r2SCAN+rVV10 run on InAgLiF₅(011) surface in No. 15 (remark: a learned potential puts a cut that couldn't be used 0.12 J/m² lower) finished: electron affinity Eea calculated with a semilocal XC functional = 4.58 eV, semilocal IP = 7.04 eV
r2SCAN meta-GGA run on wurtzite GaN in P63mc, (10-10) surface finished: electron affinity Eea calculated with a semilocal XC functional = 3.61 eV, semilocal IP = 5.97 eV; vs measured: electron affinity = 4.06 eV ((10-10) face, scanning tunnelling spectroscopy in vacuum); GaN (P63mc): ionisation energy = 7.5 eV (p-type; sum of electron affinity and band gap)
r2SCAN+rVV10 run on wadsleyite (Mg₂SiO₄), (001)-oriented surface (remark: about 0.3 eV less on a face of like energy) finished: electron affinity Eea calculated with a semilocal XC functional = 1.76 eV, semilocal IP = 7.34 eV
r2SCAN+rVV10 run on CdAlSbTe in R3m, (11-20) surface finished: electron affinity Eea calculated with a semilocal XC functional = 3.41 eV, semilocal IP = 5.13 eV
r2SCAN meta-GGA run on SrBa₂TeO₆(011̄2) surface in No. 148 (remark: from the mean of two faces 0.8 eV apart; about 1.3 eV less on a face of like energy) finished: electron affinity Eea calculated with a semilocal XC functional = 0.48 eV, semilocal IP = 4.84 eV
r2SCAN+rVV10 run on Y₂SrSi₃O₁₀(010) surface in No. 2 finished: electron affinity Eea calculated with a semilocal XC functional = 0.85 eV, semilocal IP = 6.56 eV
r2SCAN+rVV10 run on CdAs2 in I4122, (110) surface (remark: about 0.9 eV more on a face of like energy) finished: electron affinity Eea calculated with a semilocal XC functional = 3.86 eV, semilocal IP = 4.48 eV
r2SCAN+rVV10 run on Ag₂GeTe₂Se(100) surface in No. 36 finished: electron affinity Eea calculated with a semilocal XC functional = 4.60 eV, semilocal IP = 4.90 eV
r2SCAN+rVV10 run on TiZrCa₂Si₂O₁₀(110) surface in No. 2 finished: electron affinity Eea calculated with a semilocal XC functional = 3.79 eV, semilocal IP = 7.49 eV
r2SCAN+rVV10 run on stannite Cu2ZnSiTe4 in I-42m, (001) surface (remark: edges about 0.3 eV deeper on a face of like energy) finished: electron affinity Eea calculated with a semilocal XC functional = 3.96 eV, semilocal IP = 4.46 eV
r2SCAN+rVV10 run on MgZn4Te5 in P3m1, (10-10) surface finished: electron affinity Eea calculated with a semilocal XC functional = 3.66 eV, semilocal IP = 5.47 eV
r2SCAN meta-GGA run on gamma-Ca₂GeO₄(100) surface finished: electron affinity Eea calculated with a semilocal XC functional = 0.55 eV, semilocal IP = 4.88 eV
r2SCAN+rVV10 run on Bi₂OF₄(100) surface in No. 15 (remark: about 0.9 eV less on a face of like energy) finished: electron affinity Eea calculated with a semilocal XC functional = 3.08 eV, semilocal IP = 7.93 eV
r2SCAN+rVV10 run on Mg₂BaSi₂O₇(110) surface in No. 63 finished: electron affinity Eea calculated with a semilocal XC functional = 1.73 eV, semilocal IP = 6.67 eV
r2SCAN+rVV10 run on ScLi₃Br₆(001) surface in No. 5 finished: electron affinity Eea calculated with a semilocal XC functional = 3.13 eV, semilocal IP = 6.70 eV
r2SCAN+rVV10 run on MgLi₂GeTe₄(100) surface in No. 82 finished: electron affinity Eea calculated with a semilocal XC functional = 4.10 eV, semilocal IP = 5.48 eV
r2SCAN+rVV10 run on BaTe₂O₆(110) surface in No. 63 finished: electron affinity Eea calculated with a semilocal XC functional = 3.31 eV, semilocal IP = 5.97 eV
r2SCAN+rVV10 run on half-Heusler BiNiSc(110) surface finished: electron affinity Eea calculated with a semilocal XC functional = 3.65 eV, semilocal IP = 3.90 eV
r2SCAN+rVV10 run on orthorhombic perovskite CrLaO₃(121) surface finished: electron affinity Eea calculated with a semilocal XC functional = 2.66 eV, semilocal IP = 5.12 eV
r2SCAN+rVV10 run on In₃AgAs₂S₂(001) surface in No. 115 finished: electron affinity Eea calculated with a semilocal XC functional = 5.24 eV, semilocal IP = 5.43 eV
r2SCAN+rVV10 run on hexagonal Al₄SiC₄(101̄0) surface (remark: a learned potential puts a cut that couldn't be used 0.64 J/m² lower) finished: electron affinity Eea calculated with a semilocal XC functional = 3.17 eV, semilocal IP = 4.60 eV
r2SCAN+rVV10 run on BiAg₃Cl₆(0001) surface in No. 148 finished: electron affinity Eea calculated with a semilocal XC functional = 4.32 eV, semilocal IP = 7.03 eV
r2SCAN+rVV10 run on Zr₃Li₄O₈(123̄) surface in No. 13 (remark: about 0.5 eV more on a face of like energy) finished: electron affinity Eea calculated with a semilocal XC functional = 1.86 eV, semilocal IP = 6.21 eV
r2SCAN+rVV10 run on Sn₆Y₃N₁₁(100) surface in No. 100 (remark: the crystal distorts in a learned potential) finished: electron affinity Eea calculated with a semilocal XC functional = 3.83 eV, semilocal IP = 5.12 eV
r2SCAN+rVV10 run on CdAg₂SiTe₂Se₂(100) surface in No. 5 finished: electron affinity Eea calculated with a semilocal XC functional = 4.03 eV, semilocal IP = 4.95 eV
r2SCAN+rVV10 run on Ag₂SiF₆(0001) surface in No. 164 (remark: about 0.3 eV more on a face of like energy; the crystal distorts in a learned potential) finished: electron affinity Eea calculated with a semilocal XC functional = 4.18 eV, semilocal IP = 7.05 eV
r2SCAN meta-GGA run on Na4TeO5 in P-1, (1-11) surface finished: electron affinity Eea calculated with a semilocal XC functional = 2.21 eV, semilocal IP = 5.11 eV
r2SCAN+rVV10 run on orthorhombic GaLiSe₂(010) surface finished: electron affinity Eea calculated with a semilocal XC functional = 3.51 eV, semilocal IP = 6.26 eV
r2SCAN+rVV10 run on SrAu2SnSe4 in I222, (001) surface (remark: the crystal distorts in a learned potential) finished: electron affinity Eea calculated with a semilocal XC functional = 4.67 eV, semilocal IP = 5.48 eV
r2SCAN+rVV10 run on hemimorphite (Zn₄Si₂O₇(OH)₂·H₂O), (110)-oriented surface (remark: from the mean of two faces 0.5 eV apart) finished: electron affinity Eea calculated with a semilocal XC functional = 3.65 eV, semilocal IP = 7.42 eV
r2SCAN+rVV10 run on AlAsO₃(0001) surface in No. 148 finished: electron affinity Eea calculated with a semilocal XC functional = 1.82 eV, semilocal IP = 6.05 eV
r2SCAN+rVV10 run on MoSc₂O₆(110) surface in No. 136 finished: electron affinity Eea calculated with a semilocal XC functional = 5.14 eV, semilocal IP = 7.28 eV